Simulation summary

We ran WC on BiCu3S3 (R-3, rhombohedral) and found that its computed band gap is 0.6 eV. In the lab, BiCu3S3 (P212121) shows an optical gap of 1.4 eV (direct forbidden Tauc fit, optical absorption).

When α-Ta5Si3 (initialized in the I4/mcm phase) is calculated with r²SCAN, the computed band gap is 0.0 eV. As measured, it has a band gap of 0 eV (metallic, no gap).

We ran mBJ on rhombohedral BiFeO3 (R3c) and found that its computed band gap is 2.4 eV.

We ran HSE06@PBE on PbCaHf2O6 (P4/mmm, tetragonal) (under 3 GPa pressure) and found that its computed band gap is 4.4 eV.

We ran GGA-PBE on Al4PAs3 (Amm2, orthorhombic) (biaxially strained by -2.4% in the (001) plane) and found that its computed band gap is 1.1 eV.

We ran B3PW91 on InAlPAs (Cc, monoclinic) and found that its computed band gap is 2.5 eV.

We ran HSE06@PBE on Na2TaNbO6 (R3, rhombohedral) (biaxially strained by -1% in the (0001) plane) and found that its computed band gap is 4.8 eV.

We ran LDA on TiNbVN3 (Imm2, orthorhombic) (ε_biax = +4.5% in the (100) plane, all other strains zero) and found that its computed band gap is 0.0 eV.

When In2Ga2As3Sb (Cm) is calculated with GGA-PBE, the computed band gap is 0.0 eV.

We ran r²SCAN on rock salt YN (ε_[110] = -0.8%, uniaxial) and found that its computed band gap is 0.5 eV. Measurements on unstrained YN (Fm-3m) find a band gap of 1.5 eV.

We ran GGA-PBEsol on Si5GeN8 (Pm) and found that its computed band gap is 4.0 eV.

When Sc3AlN4 (I4/mmm, tetragonal) is calculated with LDA, the computed band gap is 0.2 eV.

When alpha-LiFeO2-type LiInO2 (biaxially strained by +2.4% in the (001) plane) is calculated with HSE06@PBE, the computed band gap is 3.4 eV. Measurements on unstrained LiInO2 (tetragonal, I41/amd) find a band gap of 4.0 eV (powder, UV-vis diffuse reflectance).

When HfZrO3Te (Pmm2) is calculated with GW (G0W0 from PBE), the computed band gap is 1.5 eV.

We ran GW (G0W0 from PBE) on LiC (Immm) (+1% biaxial strain in the (010) plane) and found that its computed band gap is 5.4 eV.

We ran GGA-PBE on TaNbV (Imma, orthorhombic) (biaxially strained by -2.25% in the (001) plane) and found that its computed band gap is 0.0 eV.

When Al3P2As (P3m1, trigonal) (under uniaxial strain of +1.5% in the [0001] direction, other dimensions fixed) is calculated with LDA, the computed band gap is 1.2 eV.

We ran LDA on Fe2SSe (P21/m) and found that its computed band gap is 0.0 eV.

We ran HSE on alpha-cristobalite SiO2 (P4_12_12, tetragonal) and found that its computed band gap is 7.6 eV. As measured, SiO2 (phase not stated) has a band gap of 9.1 eV (298 K).

When LaAlSc2O6 (P-3m1, trigonal) is calculated with r²SCAN, the computed band gap is 3.5 eV.

When c-BP (biaxially strained by +0.8% in the (001) plane) is calculated with GW (G0W0 from PBE), the computed band gap is 1.8 eV. Measurements on unstrained BP (F-43m) find a band gap of 2.0 eV (298 K).

When SrPbHf2O6 (Pmm2) is calculated with PBE0@PBE, the computed band gap is 5.4 eV.

When Nb4C3Hf (P6_3/mmc, hexagonal) is calculated with LDA, the computed band gap is 0.0 eV.

We ran HSE06@PBE on Lu2Te3 (R-3c, rhombohedral) and found that its computed band gap is 1.8 eV.